{"formula": "alpha-Ti", "measured": "volume = 17.66 Å³/atom (diffraction)", "xc": "r²SCAN", "volume [Å³ per atom]": 17.3}
{"formula": "RbAlF4", "sg": "P4/mbm", "measured": "volume = 13.84 Å³/atom (diffraction)", "xc": "r2SCAN0", "volume [Å³ per atom]": 13.4}
{"formula": "elpasolite Rb2KGaF6", "sg": "Fm-3m", "xc": "HSE", "theoretical band gap [eV]": 8.43}
{"formula": "CrP2", "sg": "Cmc2_1", "case": "ISPIN = 1", "xc": "GGA-PBE", "shear modulus [GPa]": 134, "Young's modulus [GPa]": 316}
{"formula": "C3H4Se2", "sg": "P-1", "xc": "r2SCAN+rVV10", "density [g/cm³]": 2.62, "energy above competing phases [meV/atom]": 345, "cohesive energy [eV/atom]": 4.01}
{"formula": "Na2O4Se", "sg": "Fddd", "xc": "r²SCAN", "net magnetic moment [μB per atom]": 0.00}
{"formula": "pyrochlore F3Ni", "xc": "r2SCAN+U", "largest atomic moment [μB]": 1.11, "magnetisation [T]": 0.19, "size of the spin polarisation at Fermi level [%]": 100, "lead of parallel spins over the best other order [meV per magnetic atom]": 74}
{"formula": "MgO4RbTa", "sg": "P2_1/m", "xc": "HSE", "theoretical band gap [eV]": 4.93}